Computed values

Task: estimate the SCAN result for Ta2Sn (space group P6_3/mmc, hexagonal) (fixed Ta2Ga cell).
Answer: electronic DOS in a window of about ±0.2 eV centered on the Fermi energy 0.655 states/eV per atom

Q: What does PBE+D3 give for CdZnS2 (space group P3m1, trigonal)?
A: The K0 is 66 GPa.

Q: What does DFT (LDA) give for a two-dimensional (2D) nanosheet of NbSSe (remark: doubtful)?
A: The work function Φ is 6.03 eV.

Task: estimate the GW (G0W0@PBE) result for 2H-tin disulfide (space group P-3m1, trigonal).
Answer: theoretical minimum direct band gap 2.583 eV
Experimentally, it has a smallest direct gap of 2.88 eV (CdI2 type (C6), direct transition, optical absorption).

Task: estimate the WC result for CdSnHg2Se4 (space group Pmmm, orthorhombic).
Answer: theoretical band gap 0.00 eV

Q: What does vdW-DF-cx give for MgZnSSe (space group P3m1)?
A: The theoretical band gap is 2.08 eV.

Q: What does DFT-PBEsol give for LaNi2Zn (space group P6_3/mmc, hexagonal) (ε_biax = +2.4% in the (0001) plane)?
A: The relative change in the (0001) interplanar spacing is -2.401 %.

Task: estimate the DFT-PBEsol result for HfZrTi2O8 (space group Cm) (+2.25% shear strain between [010] and [100]) (remark: doubtful).
Answer: electron effective mass 2.22 m_0

Task: estimate the PET-OMat-S (machine-learned potential) result for HfAl2 (space group Fd-3m, cubic) (remark: without LO-TO splitting).
Answer: ω_max(Γ) 493 cm^-1

Q: What does DFT-r2SCAN give for Y6InAlN8 (space group C2/m, monoclinic) (+1.5% strain along [100], no Poisson relaxation)?
A: The theoretical band gap is 1.15 eV.

Q: What does DFT-PBE give for Ti2N2O (space group Cmc21) (-3% uniaxial strain along [001], other dimensions held)?
A: The mean NN distance is 1.852 Å, the smallest first-neighbour distance of nitrogen is 1.899 Å and the maximum distance from N to its first-shell neighbors is 1.917 Å.

Q: What does DFT-r2SCAN give for ScCu2GaO4 (space group P-3m1, trigonal)?
A: The lowest Γ-point phonon frequency excluding acoustic modes (imaginary reported as negative) is 52.61 cm^-1.

Q: What does DFT-PBE give for Ag2InSn (space group P-6m2)?
A: The ΔEf is 0.06 eV/atom.

Q: What does optB88-vdW give for a two-dimensional (2D) nanosheet of GeBi2Te4 (biaxial in-plane strain ε = +2%) (remark: doubtful)?
A: The electron affinity is 4.81 eV.

Q: What does DFT-PBEsol give for LaNiO3 (space group Pm-3m) (at 3 GPa) (remark: doubtful)?
A: The electronic DOS in a window of about ±0.2 eV centered on the Fermi energy is 0.265 states/eV per atom.

Q: What does DFT-PBEsol give for GaInN2 (space group Cm, monoclinic) (remark: doubtful)?
A: The hole conductivity effective mass (directional harmonic mean) is 0.658 m_0.

Q: What does RPBE give for Ti2CSi (space group R-3m, rhombohedral) (ε_biax = +0.75% in the (10-10) plane)?
A: The volume is 13.6 A^3/atom.

Task: estimate the DFT-r2SCAN result for CrReS6 (space group P4/m).
Answer: volume 19.3 A^3/atom

Task: estimate the SCC-DFTB (tight binding) result for 4H-Ag (space group P63/mmc) (+1.5% uniaxial strain along [1-100]) (remark: without LO-TO splitting).
Answer: ω_max(Γ) 105 cm^-1

Q: What does DFT-PBE give for ZrSn3O8 (space group P2)?
A: The ΔEf is -1.91 eV/atom.

Q: What does DFT-PBEsol give for cubic BaTiO3 (space group Pm-3m) (remark: without LO-TO splitting)?
A: The ω_max(Γ) is 468 cm^-1.
In experiments on BaTiO3 (P4mm), the highest zone-centre phonon is 515 cm⁻¹ (single crystal, Raman).

Q: What does MACE-MPA-0+D3(BJ) (machine-learned potential) give for Sc4Al3N7 (space group R-3m, rhombohedral) (ε_biax = -2% in the (0001) plane)?
A: The E(ε) − E(0) is 14.13 meV per atom and the average in-plane stress (tensile positive) is -11.74 GPa.

Task: estimate the vdW-DF-C09 result for Ga5InN6 (space group Cm).
Answer: volume 12.3 A^3/atom

Task: estimate the CHGNet 0.3.0 (machine-learned potential) result for Hf3Si3N8 (space group R3) (+1.5% uniaxial strain along [1-100], other dimensions held).
Answer: E(ε) − E(0) 2.269 meV per atom and uniaxial stress σ (positive in tension) 3.834 GPa